Li2TaNbO6 in R3 was studied in DFT (PBE), where its static ε_r equals 41.1. A substitutional cadmium impurity at the aluminum site (Cd_Al) (next to 3 As and 1 Sb) in ordered AlAs0.5Sb0.5 in R3m (1/14 substitution) was studied in DFT (LDA), where its ΔE_sub equals 0.80 eV. Neutral lithium at an interstitial site (Li_i) in rutile VO2 (24-atom host supercell, V-rich regime) was studied in DFT (PBEsol), where its E_f equals -1.63 eV. Within PET-OMat-S (machine-learned potential), a substitutional zirconium impurity at the tungsten site (Zr_W) (next to 6 Ge and 4 Si) in WSiGe in Pmmn (1/8 substitution) is found to have a ΔE_sub of -0.92 eV. Within DFT (LDA), In4N3BrCl2 in Cm (remark: doubtful: it includes the strain energy of another functional's geometry) is found to have a ΔH_f of -0.30 eV/atom. Within DFT (PBE), the (11-20) surface of Cs2PdC2 in P-3m1 (8.6 Å film) is found to have an E_vac − E_VBM of 2.40 eV. Ca6SnGeO2 in P4/mmm was studied in SevenNet-0 (machine-learned potential), where its average volume per atom equals 22.0 A^3/atom. LiAg2Ge (110) in Fm-3m (6.8-Å-thick slab) was studied in DFT (LDA), where its average DOS within approximately ±0.2 eV of the Fermi level equals 0.350 states/eV per atom. Within DFT (PBEsol), the neutral bismuth self-interstitial (Bi_i) in Bi2O2S in P-3m1 (supercell of 30 atoms) is found to have a calculated largest eigenvalue gap in the neighborhood of the Fermi level of 0.250 eV and a calculated electronic gap between occupied and empty levels of 0.000 eV. When SnSe (orthorhombic (GeS-type, Pnma)) is measured, the electron affinity is 4.03 eV ((100) face, photoemission plus optical absorption). Within hybrid DFT (HSE06), the (001) surface of rock-salt SnSe in Fm-3m (11.9 Å film) is found to have an electron affinity χ of 3.50 eV. A sheet of Hf3S4Se2 in Cm (1 layer thick) was studied in PET-OMAD-S+D3(BJ) (machine-learned potential), where its cleavage energy equals 0.67 J m-2. Within DFT (PBE), a zinc atom occupying a boron lattice site in tetragonal LiBO2 (25% Zn) is found to have a net spin magnetic moment per cell of 1 μB and a largest single-site spin moment (m_max) of 0.182 μB. Within PBE0, Ti4N4Cl3Br in Fmm2 is found to have a calculated lowest direct band-gap energy E_dir of 2.326 eV. Within PET-OMAD-S (machine-learned potential), OsSbSe (100) in P21/c (11.7-Å-thick slab) is found to have a specific surface energy of 1.22 J m-2. A neutral aluminum vacancy (V_Al) (site 4 of 4) in TaNb2Al9 in Immm (36-site supercell, all Δμ = 0 relative to the elemental phases) was studied in DFT (PBEsol), where its E_f equals 2.30 eV. Within PBE+D3(BJ), ordered Ge1.5Si1.5N4 in P31c (remark: doubtful: it includes the strain energy of another functional's geometry) is found to have a ΔH_f of -0.61 eV/atom.